Simulation summary

With DFT-r2SCAN, we obtain for Mg₆TeSe₅ (C2/m, No. 12) a cell volume per atom of 21.5 A^3/atom.
When CaWO4 (I41/a) is measured, the volume is 13.02 Å³/atom (298 K, diffraction). With DFT-r2SCAN, we obtain for CaWO4 (I41/a) a cell volume per atom of 13.1 A^3/atom.
With DFT-PBEsol, we obtain for ScYAs (P4/nmm, No. 129) a cell volume per atom of 21.5 A^3/atom.
Calculations on Au₃AgPd₄Pt (Imm2, No. 44) with PET-OMAD-S (machine-learned potential) yield a cell volume per atom of 15.5 A^3/atom.